Calculated properties

| formula | space group | system | measured | theory | remark | result |
|---|---|---|---|---|---|---|
| monoclinic Cu2ZnSiS3Se | Cm, #8 | - | - | WC | doubtful: it includes the strain energy of another functional's geometry | formation energy from the elements -0.53 eV per atom |
| triclinic Cu4Zn2Si2Se5S3 | P1, #1 | - | - | AM05 | doubtful: it includes the strain energy of another functional's geometry | formation energy from the elements -0.43 eV per atom |
| monoclinic In3AsS3 | Cm, #8 | under uniaxial strain of +4.5% in the [001] direction | - | HSE06 | - | calculated energy band gap 0.85 eV |
| trigonal HfSn4Se9Te | P3m1, #156 | - | - | r²SCAN | doubtful: it includes the strain energy of another functional's geometry | formation energy from the elements -0.59 eV per atom |
| cubic CrCu3 | Pm-3m, #221 | - | - | HSE06 | - | mean density of states in a window of roughly ±0.4 eV centred on E_F 0.225 states/eV per atom; largest atomic spin magnetic moment 3.991 Bohr magnetons |
| tetragonal Zr3HfCN3 | P4mm, #99 | - | - | MACE-MPA-0 (machine-learned potential) | - | volume 12.3 Å³ per atom |
| tetragonal Ta4Pt | I4/m, #87 | - | - | OFR2 | - | volume 17.2 Å³ per atom |
| monoclinic MgBeSe2 | Cm, #8 | - | - | PET-OMAD-S (machine-learned potential) | - | K_0 59 GPa |
| tetragonal NaBeP | P4/nmm, #129 | - | - | PET-OMAD-S (machine-learned potential) | - | formation energy from the elements -0.46 eV per atom |
| tetragonal Mg4RhCu | I422, #97 | +6.75% shear deformation between [110] and [001] | - | r²SCAN | - | mean density of states in a window of roughly ±0.2 eV centred on E_F 0.252 states/eV per atom; energy difference ΔE with respect to the unstrained lattice 9.602 meV/atom; shear stress τ 2.527 GPa |
| triclinic CdHg5S2Se4 | P1, #1 | (001) biaxial strain, ε = +0.5% | - | r²SCAN | - | d_max from Se to its first coordination shell 2.683 Å; strain perpendicular to the (001) plane -0.554 % |
| rhombohedral Ga3AlP3Sb | R3m, #160 | - | - | GFN1-xTB (tight binding) | - | K_0 68 GPa |
| double perovskite tricalcium tungstate | - | (100) biaxial strain, ε = -1.2% | unstrained Ca3WO6 (P21/c): volume 12.91 Å³/atom (diffraction) | r²SCAN | - | volume 12.7 Å³ per atom |
| tetragonal Pd2AuAl3 | P4/mmm, #123 | in the Pd2NiAl3 lattice | - | r²SCAN | - | mean density of states in a window of roughly ±0.2 eV centred on E_F 0.225 states/eV per atom; unscreened plasma energy averaged over polarisation directions 8.030 eV; Drude plasma frequency for light polarized in the basal plane 8.170 eV; c-axis unscreened plasma energy 7.743 eV; direction-averaged resistivity scaling figure of merit (ρ_0λ) 9.374 10⁻¹⁶ Ω m²; in-plane ρ_0 × λ (⊥ c) 9.035 10⁻¹⁶ Ω m² |
| rhombohedral GeHfO3 | R3m, #160 | - | - | B3PW91 | - | calculated energy band gap 5.19 eV |
| rhombohedral CrMo4 | R-3m, #166 | - | - | MS-PBEl | - | mean density of states in a window of roughly ±0.2 eV centred on E_F 0.632 states/eV per atom |
| orthorhombic CsTlSnCl5Br | Imm2, #44 | - | - | PBEsol | - | effective mass of electrons 0.47 m0 |
| orthorhombic TaRh2 | Cmmm, #65 | (001) biaxial strain, ε = +1.6% | - | LDA | - | mean density of states in a window of roughly ±0.2 eV centred on E_F 0.481 states/eV per atom |
| orthorhombic V5Ru | Cmmm, #65 | (100) biaxial strain, ε = -0.75% | - | PBEsol | without LO-TO splitting | highest phonon wavenumber at q = 0 (without LO–TO splitting) 314 cm⁻¹ |
| orthorhombic tungstia | Pbcn, #60 | under uniaxial strain of -1% in the [100] direction | - | HSE06 | without LO-TO splitting | highest phonon wavenumber at q = 0 (without LO–TO splitting) 1112 cm⁻¹ |
| Ca4N2HCl | R-3m | - | - | PBE0 | - | volume 17.5 Å³ per atom |
| Sn2Ge5C | Cmm2 | +1.6% biaxial strain in the (100) plane | - | AM05+SOC | - | mean density of states in a window of roughly ±0.2 eV centred on E_F 0.158 states/eV per atom |
| rhombohedral Pb3SnS4 | R-3m, #166 | (0001) plane strained biaxially by +2.4%, remaining dimensions unchanged | - | r²SCAN | - | lowest zone-centre optic mode frequency (negative when imaginary) -81.67 cm⁻¹ |
| NaCl-type gallium mononitride | - | (110) plane strained biaxially by +4.5%, remaining dimensions unchanged | - | LDA | - | energy difference ΔE with respect to the unstrained lattice 63.36 meV/atom; mean in-plane stress σ_∥ (positive = tensile) 21.62 GPa |
| tetragonal In3BP4 | P-4m2, #115 | - | - | PBEsol | doubtful: the gap is so narrow that the bands may be inverted | effective mass of electrons 0.25 m0 |
| tetragonal RbCaAs | P4/nmm, #129 | - | - | HSE06 | - | calculated minimum direct energy gap 2.193 eV |
| monoclinic RbSiH2 | C2, #5 | (100) biaxial strain, ε = +1% | - | r²SCAN | - | static ε_r 5.5 |
| cubic MgScCu2 | Fm-3m, #225 | (111) biaxial strain, ε = +1% | - | LDA | - | calculated energy band gap 0.00 eV |
| orthorhombic CdLuNO | Pmma, #51 | in the MgLuNO lattice | - | DD-RSH-CAM | - | calculated minimum direct energy gap 2.631 eV |
| monoclinic ZnAl2SeS3 | Cm, #8 | - | - | PBEsol | - | highest Gamma-point phonon wavenumber of the calculated cell 458.8 cm⁻¹; energy relative to the composition-weighted average of ZnAl2Se4 and ZnAl2S4 in their P-42m forms 4.406 meV/atom |
| monoclinic AlB5P5As | Pm, #6 | under uniaxial strain of +1% in the [010] direction | - | HSE06 | - | calculated energy band gap 0.74 eV |
| tetragonal aluminum orthoniobate (AlNbO4) | I41md, #109 | - | - | AM05 | - | volume 10.4 Å³ per atom |